compound  method  calculated band gap [eV]  expt.
CsCl-type ruthenium monosilicide  r2SCAN  0.00  RuSi (P213): band gap = 0.31 eV (activated resistivity)